At the r2SCAN meta-GGA level, MnRhBi (F-43m, No. 216) shows a maximum on-site magnetic moment of 4.10 μB, a μ_0M_s of 0.00 T, an absolute spin polarisation at the Fermi level of 0.0 % and an E(lowest non-FM order) − E(FM) of -9.3 meV per magnetic atom.
According to r2SCAN meta-GGA, Hf3Co2Ni2Si4 (Imm2, No. 44) has a G of 128 GPa and a modulus of elasticity of 315 GPa.
At the DFT (PBE) level, potassium hexafluorovanadate(V) (KVF6) (R-3m, No. 166) shows a magnetic moment of 0.00 μB/atom.
According to HSEsol, defect chalcopyrite zinc gallium selenide (I-4, No. 82) has a volume of 23.5 A^3/atom.
At the r2SCAN+rVV10 level, Sc2S3 (Immm) shows a crystal density of 2.91 g/cm³, a ΔE vs. competing phases of 17 meV atom⁻¹ and a cohesive energy E_c of 5.73 eV atom⁻¹. Experiment gives Sc2S3 (Fddd) a cohesive energy of 5.71 eV per atom (heats of formation). Experiment gives Sc2S3 (orthorhombic, Fddd) a density of 2.91 g/cm³ (298 K).
At the r2SCAN meta-GGA level, Cs2BaGe4 (R3m, No. 160) shows a crystal density of 4.54 g/cm³, a ΔE vs. competing phases of 60 meV atom⁻¹ and a cohesive energy E_c of 3.09 eV atom⁻¹.
According to HSE06 hybrid DFT, (H3O)GeF5 (P21, No. 4) has a calculated smallest direct gap of 7.94 eV.
At the DFT (PBE) level, ZrTiBi (I4/mmm, No. 139) shows a volume of 22.0 A^3/atom.
At the DFT (PBE) level, B2 zirconium cobalt shows a magnetic moment of 0.47 μB/atom.
At the DFT (PBEsol) level, Li8Sb2Te (I4/mmm) shows an E_f of -0.74 eV atom⁻¹.
At the r2SCAN+D4 level, IrTeCl (P-3, No. 147) shows a calculated E_g of 1.05 eV.
According to r2SCAN meta-GGA, Hf4WN4 (P4/nmm, No. 129) (spin-restricted) has a crystal density of 14.50 g/cm³, a cohesive energy E_c of 7.52 eV atom⁻¹ and a DOS at E_F of 0.25 per eV per atom.
At the r2SCAN meta-GGA level, Ti2CoGa8 (P4/mmm, No. 123) shows a bulk modulus B_0 of 115 GPa.
At the DFT (PBE) level, orthorhombic copper zinc silicon selenide shows a calculated E_g of 0.37 eV. Experiment gives it a band gap of 2.2 eV (wurtz-stannite, 300 K, indirect).
At the r2SCAN+rVV10 level, Ba4Bi3 (I-43d, No. 220) shows a crystal density of 6.57 g/cm³, a ΔE vs. competing phases of 22 meV atom⁻¹, a cohesive energy E_c of 3.53 eV atom⁻¹ and a DOS at E_F of 1.05 per eV per atom.
According to r2SCAN+U, ZnMn6O7 (R-3, No. 148) has a crystal density of 5.58 g/cm³.
According to r2SCAN meta-GGA, La2RuOsSi2 (P-4m2) has a volume of 21.7 A^3/atom.
At the HSE06 hybrid DFT level, LiTiBO4 (I-4, No. 82) shows a calculated smallest direct gap of 5.87 eV.
According to HSE06 hybrid DFT, CsMgP (P4/nmm, No. 129) has a magnetic moment of 0.00 μB/atom.
According to r2SCAN+U+rVV10, CrRuBr6 (P-62m, No. 189) has a maximum on-site magnetic moment of 2.88 μB, a μ_0M_s of 0.00 T and an E(lowest non-FM order) − E(FM) of -19 meV per magnetic atom.
At the r2SCAN meta-GGA level, Tl2Ca8O9 (R-3m, No. 166) shows a volume of 15.3 A^3/atom.
At the r2SCAN meta-GGA level, Sr2AgIn (Fm-3m) shows a magnetic moment of 0.00 μB/atom.
According to DFT (PBE), dinickel silicide (Ni2Si) (P-62m, No. 189) has an E_f of -0.55 eV atom⁻¹. In experiments on Ni2Si (anti-PbCl2 type, low-temperature form, Pnma), the formation enthalpy is -132 kJ/mol (298 K).
At the r2SCAN+rVV10 level, CuHgO2 (P21/c, No. 14) shows a crystal density of 9.67 g/cm³, a ΔE vs. competing phases of 33 meV atom⁻¹ and a cohesive energy E_c of 3.23 eV atom⁻¹.
At the r2SCAN meta-GGA level, CaHfN2 (P4/nmm) shows a volume of 15.7 A^3/atom.
According to r2SCAN meta-GGA, Ta3Ru2Rh (Pmma) has a magnetic moment of 0.00 μB/atom.
According to r2SCAN+U, MnPd2F6 (Pbcn, No. 60) has a maximum on-site magnetic moment of 4.17 μB, a μ_0M_s of 0.00 T and an E(lowest non-FM order) − E(FM) of -96 meV per magnetic atom.
According to HSE06 hybrid DFT, TlNiCl3 (P63/mmc, No. 194) has a calculated E_g of 3.83 eV.
According to r2SCAN+U, Fe2CrO3F3 (P-1, No. 2) has a crystal density of 4.35 g/cm³.
At the DFT (PBE) level, Rb2LiGaF6 (Fm-3m) shows a volume of 14.5 A^3/atom. In experiments on Rb2LiGaF6 (R-3m), the volume is 14.17 Å³/atom (diffraction).
At the r2SCAN meta-GGA level, β-lead dioxide shows a crystal density of 9.39 g/cm³, a ΔE vs. competing phases of -45 meV atom⁻¹, a cohesive energy E_c of 3.80 eV atom⁻¹ and a DOS at E_F of 0.04 per eV per atom. Experiment gives it a density of 9.375 g/cm³ (plattnerite, given as specific gravity) and a cohesive energy of 3.3235 eV per atom (tetragonal, 0 K).
At the DFT (PBEsol) level, Ba3MnSbF5 (P4/nmm, No. 129) shows a crystal density of 5.47 g/cm³.